Computed values

At the RS-DDH level, wurtzite InP (P63mc) (-2.4% biaxial strain in the (10-10) plane, other dimensions held) shows a computed direct band gap of 1.519 eV. Experimentally, InP (P63mc) has a band gap of 1.42 eV (nanostructure, 300 K, photoluminescence).

According to DD-r2SCANH, C10H10O2S2 (#15) ((010) plane strained biaxially by -1.5%) has a computed direct band gap of 6.398 eV.

At the hybrid DFT (HSE06) level, Pb2Sn2HgS5 (Cm) (+1.5% biaxial strain in the (001) plane, other dimensions held) shows a computed direct band gap of 1.137 eV, a directional harmonic mean hole mass ⟨1/mh*⟩⁻¹ of 0.414 mₑ, a strain energy per atom of 2.637 meV per atom and a mean in-plane stress σ∥ (positive = tensile) of 1.105 GPa.

According to r2SCAN+rVV10, chlorine (Cl) (#61) (at p = 2 GPa) has a computed direct band gap of 2.059 eV.

At the hybrid DFT (HSE06) level, SnAg2PbS4 (#23) (lattice fixed to that of CaAg2SnS4) shows a computed direct band gap of 1.953 eV.

At the r2SCAN0+SOC level, InScBrI3 (P1) (on the lattice of AuScBrI3) shows a computed direct band gap of 2.672 eV.

According to DFT-PBEsol, YBiO2Se (Cmcm) (-1.2% biaxial strain in the (100) plane) has a computed direct band gap of 2.025 eV.

According to DFT (r2SCAN), GaCuCl3Br (#1) has a computed direct band gap of 2.320 eV.

At the hybrid DFT (HSE06) level, AlLuZnTe4 (#82) shows a computed direct band gap of 2.926 eV and a directional harmonic mean hole mass ⟨1/mh*⟩⁻¹ of 1.497 mₑ.

According to TASK, Cd4ZnS4Se (#1) (-1.5% [010] uniaxial strain) has a computed direct band gap of 2.507 eV.

At the rVV10 level, PbSrPI (#25) (remark: doubtful: the gap is so narrow that the bands may be crossed or inverted) shows a computed direct band gap of 1.014 eV.

According to HSE06+D3, SnHf4S9Se (#156) (at p = 2 GPa) has a computed direct band gap of 2.187 eV and a directional harmonic mean hole mass ⟨1/mh*⟩⁻¹ of 0.316 mₑ.

At the DFT-PBEsol level, Ga2SiSe (#122) (+3% [100]/[001] shear strain) shows a computed direct band gap of 0.895 eV.

According to hybrid DFT (HSE06), MgCd3SSe3 (#156) has a computed direct band gap of 1.972 eV.

At the DFT (LDA) level, Sr3BaSeTe3 (#38) shows a computed direct band gap of 1.605 eV.

According to hybrid DFT (HSE06), ordered Mg0.5Hg0.5S (#8) ((001) plane strained biaxially by +1%) has a computed direct band gap of 2.058 eV, a strain energy per atom of 1.055 meV per atom and a mean in-plane stress σ∥ (positive = tensile) of 0.698 GPa.